First-principles data

GGA-PBE gives Co3Cu3Cd2N2 (P-4m2) (+0.8% biaxial strain in the (001) plane) a lattice strain perpendicular to the (001) planes of -0.776 %. GGA-PBEsol gives Ti2Ag (I4/mmm) a mean Fermi velocity ⟨vF⟩ of 3.148 10⁵ m/s. As measured, Bi2 Ca1 Mg2 (P-3m1) has a volume of 29.76 Å³/atom (diffraction). r2SCAN meta-GGA gives Bi2 Ca1 Mg2 (P-3m1) a cell volume per atom of 30.1 Å³ per atom. PBE+rVV10L predicts that Mn3 N1 Rh1 (Pm-3m) (at a pressure of 6 GPa) (remark: without LO-TO splitting) has a highest-frequency Γ mode without LO–TO splitting of 623 cm-1. GGA-PBEsol predicts that platinum manganese (Pm-3m) (remark: not the ground state; without LO-TO splitting) has a highest-frequency Γ mode without LO–TO splitting of 205 cm-1. Experimentally, Al4C3 (R-3m) has a volume of 11.42 Å³/atom (diffraction). r2SCAN meta-GGA predicts that rhombohedral tetraaluminium tricarbide (R-3m) has a cell volume per atom of 11.4 Å³ per atom. GGA-PBE predicts that Pt7Rh3 (P3m1) (remark: doubtful: it includes the strain energy of another functional's geometry) has a formation energy per atom of 0.08 eV atom⁻¹. PET-OMAD-S (machine-learned potential) predicts that As1 Be2 K2 Sb1 (P-6m2) has a formation energy per atom of -0.28 eV atom⁻¹. MACE-MPA-0 (machine-learned potential) gives Ba1 Bi1 H8 La1 (C2) a lowest Γ-point phonon frequency excluding acoustic modes (imaginary reported as negative) of -730.5 cm-1. PBE+D3(BJ) predicts that cadmium dichloride (R-3m) (applied [0001]–[1-100] shear of +4.5%) (remark: without LO-TO splitting) has a highest-frequency Γ mode without LO–TO splitting of 225 cm-1. MACE-MPA-0 (machine-learned potential) gives Nb1 Y1 (Cm) (ε_[100] = -1%, uniaxial) (remark: doubtful: it relaxed to a cell whose proportions differ from the given one's by over 8%) a strain-induced change in total energy of 0.413 meV atom⁻¹ and a uniaxial tensile stress (negative in compression) of -0.563 GPa. GGA-PBE gives ordered Ga0.5Al0.5Sb (Cm) (ε_[010] = +3%, uniaxial) a calculated lowest direct band-gap energy E_dir of 0.238 eV. GGA-PBEsol predicts that Ba1 Hf2 O6 Sr1 (Pmm2) (at a pressure of 3 GPa) (remark: doubtful) has a hole conductivity effective mass (directional harmonic mean) of 1.199 m₀. vdW-DF-cx predicts that a free-standing 2D crystal of Hf1 Se6 Ti1 Zr1 (isotropic in-plane strain of -2.4%) has a calculated E_gap of 0.00 eV. r2SCAN meta-GGA predicts that AuAg9In2 (Cmmm) (-0.8% uniaxial strain along [100]) has a d_max from In to its first coordination shell of 3.010 Å and an average Poisson strain of 0.249 %. GGA-PBE gives VHfCN (R3m) (remark: doubtful: it includes the strain energy of another functional's geometry) a formation energy per atom of -1.13 eV atom⁻¹. GGA-PBEsol predicts that Co1 O2 Zn1 (P-4m2) (remark: doubtful) has a density of states within about 0.4 eV of the Fermi energy of 0.281 states/eV per atom. PET-OMat-S (machine-learned potential) predicts that ordered Hf0.5Zr0.5O2 (P-4m2) (ε_biax = +1.6% in the (001) plane) has a strain-induced change in total energy of 9.782 meV atom⁻¹ and a ⟨σ∥⟩ (tension positive) of 8.346 GPa. DFT-LDA predicts that K1 O6 Ta1 Ti1 Y1 (P4mm) has a density of states within about 0.2 eV of the Fermi energy of 0.274 states/eV per atom. Experiment gives CuPt (hongshiite, R-3m) a density of 15.63 g/cm³. GGA-PBEsol gives CuPt (P-6m2) a ρ_calc of 15.97 g/cm3, a unit-cell parameter a of 2.689 Å, a lattice constant c of 4.294 Å and a mean distance between the copper site and the 12 closest atoms of 2.669 Å. GW (G₀W₀@PBE) predicts that antifluorite diberyllium carbide (ε_[110] = -1.5%, uniaxial) has a calculated E_gap of 1.88 eV. DFT-LDA gives InVP2Br2 (P-6m2) (+1% biaxial strain in the (0001) plane, other dimensions held) a calculated E_gap of 0.00 eV. GGA-PBEsol predicts that ordered Ge0.5Si0.5O2 (P2) (ε_[001] = -1%, uniaxial) has a lowest Γ-point phonon frequency excluding acoustic modes (imaginary reported as negative) of 62.35 cm-1, a ⟨ε∞⟩ of 2.826 and a mean long-wavelength refractive index of 1.681. GGA-PBEsol predicts that a free-standing 2D crystal of vanadium trichloride (isotropic in-plane strain of +4.5%) has a density of states within about 0.2 eV of the Fermi energy of 0.924 states/eV per atom, a spin polarization near the Fermi level of 100 %, a largest local spin magnetic moment μ_spin of 1.828 μB, a strain-induced change in total energy of 5.837 meV atom⁻¹ and an average in-plane stress σ2D (+ tensile, − compressive) of 0.619 N/m. GGA-PBEsol gives Bi1 Pb1 Sb1 Te4 (I-4m2) a formation energy per atom of -0.09 eV atom⁻¹. GGA-PBE predicts that HfZrGe2O8 (P2) (on the lattice of HfZrTi2O8) has a ⟨dNN⟩ of 1.957 Å and a mean distance between the germanium site and the 6 closest atoms of 1.973 Å. GGA-PBEsol predicts that Mo6 Ta1 W1 (Pm) (ε_biax = -1% in the (001) plane) has a unit-cell parameter a of 2.705 Å, a b lattice parameter of 4.414 Å, a lattice constant c of 10.42 Å, a ρ_calc of 12.60 g/cm3, a ⟨dNN⟩ of 2.704 Å and a shortest Ta–neighbor distance in the first coordination shell of 2.705 Å. PET-OMat-S (machine-learned potential) gives Al2 Ni1 Zn1 (P2_1/m) a cell volume per atom of 14.2 Å³ per atom. In experiments on unstrained W (Im-3m), the volume is 15.85 Å³/atom (diffraction). PET-OMat-S (machine-learned potential) predicts that W (Im-3m) (-2% biaxial strain in the (001) plane) has a cell volume per atom of 15.8 Å³ per atom. HSE06 hybrid DFT gives disilicon dinitride oxide (Cmc2_1) a calculated E_gap of 6.53 eV. rigid-ion Morse (force field) predicts that TiSiO4 (P2) (+1.5% biaxial strain in the (100) plane) has a strain-induced change in total energy of 1.265 meV atom⁻¹ and a ⟨σ∥⟩ (tension positive) of 0.847 GPa. GGA-PBEsol gives As1 Ga2 N3 Sb2 (Cm) a Fermi-level density of states of 0.013 states/eV per atom.